Calculated properties

Task: estimate the PBEsol result for Co2NiAl (space group P4/mmm) (uniaxially strained by -3% along [110], zero transverse strain).
Answer: net magnetic moment 0.67 μB per atom

In the lab, unstrained BP (F-43m) shows a thermal conductivity of 350 W/(m K) (300 K).
Q: What does r²SCAN give for zincblende BP (sheared by +4.5% between the [001] and [110] axes)?
A: The lowest optical phonon at the zone centre (negative if imaginary) is 792.8 cm⁻¹, the mean lattice thermal conductivity at 300 K is 444.8 W/(m K) and the mean lattice thermal conductivity at 300 K with a single isotope of each element is 499.2 W/(m K).